Calculated properties

TiAgO₂F (Ima2) by DFT-r2SCAN → volume per atom 11.7 Å^3/atom
SnCu₃ (P3̄m1) by r2SCAN+rVV10 → volume per atom 16.2 Å^3/atom; vs expt.: SnCu3 (Cmcm): volume = 14.29 Å³/atom (293 K, diffraction)
Na6CrO4(O2)2 (P21/m) by DFT-r2SCAN → Wulff-averaged surface energy 0.37 J/m2, Wulff area fraction of the main facet family 31 %, equilibrium morphology flatness 1.32, elongation of the equilibrium crystal habit 1.03, E_form (5 nm NP) -1.511 eV/atom
ScCsO₂ (P6₃/mmc) by DFT-HSE06 → calculated band-gap energy 3.80 eV
IrNiGe₂ (Pmc2₁), (111) facet, non-spin-polarized by r2SCAN+rVV10 → surface energy per unit area 1.98 J/m2
half-Heusler IrZrSb by DFT-HSE06 → calculated band-gap energy 2.10 eV; vs expt.: optical gap = 1.9 eV (diffuse reflectance)
GaAl4N5 (P21), (001) surface by r2SCAN+rVV10 → surface energy per unit area 2.57 J/m2
La₃SiN (Pm3̄m) by DFT-r2SCAN → ΔEf -0.94 eV/atom
HfTa2C2 (R-3m) by DFT-r2SCAN → shear modulus G 175 GPa, Young's modulus 430 GPa
Al₂ReW₈Si₆ (I4mm), (001) facet, slab: large by RPBE → hydrogen adsorption energy calculated with the RPBE functional -0.25 eV
Hf2CI2 (P-3m1) by r2SCAN+rVV10 → shear modulus G 36 GPa, Young's modulus 89 GPa
CuLi₄NaAs₂ (P6₃mc) by DFT-r2SCAN → volume per atom 15.9 Å^3/atom
K₃DyAs₂O₈ (P3̄m1) by DFT-HSE06 → volume per atom 16.2 Å^3/atom
CuSbAs₂ (I4̄2d) by HSE06+D3 → total magnetic moment per atom 0.00 Bohr magnetons per atom
Ba9W7O27 (R-3m) by DFT-r2SCAN → maximum on-site magnetic moment 0.59 μB, saturation magnetisation μ_0M_s 0.01 T, magnitude of the spin polarisation P at the Fermi energy 1 %, energy change from FM to the most stable non-FM ordering -36 meV per magnetic atom
wolframite TaInO₄ by DFT-HSE06 → HSE06 minimum same-k energy spacing from the lowest conduction band to the next near the conduction band minimum (up to 5 eV) 0.13 eV
KNaSb2F10 (P1) by r2SCAN+rVV10 → shear modulus G 9 GPa, Young's modulus 23 GPa
Al₁₂Ti (Cmmm), (1131) facet by RPBE → nitrogen adsorption energy calculated with the RPBE functional -1.20 eV
CrAlS₃ (Cmc2₁) by r2SCAN+rVV10 → total magnetic moment per atom 0.60 Bohr magnetons per atom
Al₆Be₈Mg₃Ge₂N₁₆ (C2/m) by HSE06 with spin-orbit coupling where it matters, at 300 K → electron density-of-states effective mass (HSE06) 0.37 m_e
Mo₇In₁₆SeO₄₈ (Cmmm) by r2SCANh → volume per atom 12.1 Å^3/atom
Cs₂F (P6₃/mmc) by r2SCAN+rVV10 → volume per atom 46.1 Å^3/atom
Sn₂AlCuP₄ (I4̄) by DFT-r2SCAN → shear modulus G 46 GPa, Young's modulus 115 GPa
PbPtTh (F4̄3m) by r2SCAN+rVV10 → mass per unit volume 13.20 g/cm^3, E_hull (compound itself excluded from the hull) -57 meV per atom, cohesion energy 6.19 eV/atom